Calculated properties

According to r²SCAN+D3(BJ), wurtzite AlN (space group P63mc) (+1.12% shear strain between [0001] and [11-20]) (remark: without LO-TO splitting) has an ω_max(Γ) of 748 cm⁻¹. Experiment gives AlN (F-43m) a highest zone-centre phonon of 646 cm⁻¹ (film, infrared spectroscopic ellipsometry).
At the PBEsol level, rhombohedral MgPb₃SnSe₅ (space group R3m, No. 160) (on the lattice of MgPb3SnS5) (remark: without LO-TO splitting) shows an ω_max(Γ) of 258 cm⁻¹.
According to PBEsol, fluorite-type PtAl₂ (-2.4% uniaxial strain along [001]) (remark: without LO-TO splitting) has an ω_max(Γ) of 321 cm⁻¹.
At the SevenNet-0 (machine-learned potential) level, Ca3AsFBr2 (space group P4/mmm) (remark: without LO-TO splitting) shows an ω_max(Γ) of 251 cm⁻¹.
According to PBEsol, monoclinic CdGe₂O₅ (space group C2/c, No. 15) (remark: without LO-TO splitting) has an ω_max(Γ) of 841 cm⁻¹.
At the r²SCAN level, Zr8AgAuIn2 (space group C2/m) (+1% biaxial strain in the (001) plane) (remark: without LO-TO splitting) shows an ω_max(Γ) of 212 cm⁻¹.
According to HSE06, rhombohedral Nb₂Ru₃Co (space group R-3m, No. 166) (remark: without LO-TO splitting) has an ω_max(Γ) of 305 cm⁻¹.
At the PBEsol level, orthorhombic CaCdCu₄O₆ (space group Pmm2, No. 25) (+1.5% biaxial strain in the (100) plane) (remark: without LO-TO splitting) shows an ω_max(Γ) of 601 cm⁻¹.
At the MACE-MPA-0+D3(BJ) (machine-learned potential) level, CaLa2TiO6 (space group C2/m) (remark: without LO-TO splitting) shows an ω_max(Γ) of 683 cm⁻¹.
According to MACE-MPA-0 (machine-learned potential), dhcp Pd (+0.8% uniaxial strain along [11-20]) (remark: without LO-TO splitting) has an ω_max(Γ) of 199 cm⁻¹.
At the r²SCAN level, monoclinic AgSr₂Br₅ (space group C2/c, No. 15) (remark: without LO-TO splitting) shows an ω_max(Γ) of 147 cm⁻¹.
At the r²SCAN level, tetragonal RbMg₄P₂Bi (space group P4/mmm, No. 123) (remark: without LO-TO splitting) shows an ω_max(Γ) of 329 cm⁻¹.
At the r²SCAN level, monoclinic SrSnHgO₂Cl₂ (space group Cm, No. 8) (remark: without LO-TO splitting) shows an ω_max(Γ) of 558 cm⁻¹.
At the optB88-vdW level, tetragonal IrPtGe₄ (space group P4/mmm, No. 123) (remark: without LO-TO splitting) shows an ω_max(Γ) of 221 cm⁻¹.
At the PBEsol level, trigonal CdHgZn₄S₆ (space group P3m1, No. 156) (remark: without LO-TO splitting) shows an ω_max(Γ) of 335 cm⁻¹.
At the MACE-MPA-0 (machine-learned potential) level, tetragonal BeAg₂GeO₄ (space group I-4, No. 82) (remark: without LO-TO splitting) shows an ω_max(Γ) of 741 cm⁻¹.
According to PET-OMat-S (machine-learned potential), tetragonal TaZrWMo (space group P4mm, No. 99) (remark: without LO-TO splitting) has an ω_max(Γ) of 214 cm⁻¹.
At the HSE06 level, tetragonal LaScPt₂Zn (space group I-4m2, No. 119) (+3% biaxial strain in the (001) plane) (remark: without LO-TO splitting) shows an ω_max(Γ) of 236 cm⁻¹.
At the r²SCAN level, rhombohedral SbCrF₆ (space group R-3, No. 148) (remark: without LO-TO splitting) shows an ω_max(Γ) of 565 cm⁻¹.
According to r²SCAN, rhombohedral B₅P₃AsSb (space group R3m, No. 160) (+1.8% shear strain between [1-100] and [0001]) (remark: without LO-TO splitting) has an ω_max(Γ) of 809 cm⁻¹.
At the PET-OMat-S (machine-learned potential) level, tetragonal Ni₃InAl₂ (space group P4/mmm, No. 123) (remark: without LO-TO splitting) shows an ω_max(Γ) of 342 cm⁻¹.
At the HSE06 level, tetragonal HfPdCuSi₂ (space group I-4m2, No. 119) (remark: without LO-TO splitting) shows an ω_max(Γ) of 545 cm⁻¹.
According to r²SCAN, CdIr2Sn2 (space group P-3m1) (remark: without LO-TO splitting) has an ω_max(Γ) of 189 cm⁻¹.
At the PBEsol level, double perovskite Cs₂NaScBr₆ (remark: without LO-TO splitting) shows an ω_max(Γ) of 244 cm⁻¹.